Simulation summary

cubic KI (Fm$\bar{3}$m, No. 225) by SCAN => Voigt–Reuss–Hill shear modulus 6.91 GPa, Young's modulus E in the Hill approximation 17.70 GPa, single-crystal elastic constant C11 33.05 GPa, single-crystal elastic constant C12 3.55 GPa, single-crystal elastic constant C44 3.93 GPa [experiment: shear modulus 5.91 GPa (rock salt, single crystal, 300 K, Hill average of single-crystal constants, ultrasonic pulse), Young's modulus 15 GPa (polycrystal, 298 K), C11 27.5 GPa (NaCl type, single crystal, 298 K), C12 4.5 GPa (ultrasonic pulse technique), C44 3.7 GPa (295 K)]
RbYAg8 (C2/m) by PET-OMAD-S (machine-learned potential) => Voigt–Reuss–Hill shear modulus 15.63 GPa, Young's modulus E in the Hill approximation 43.01 GPa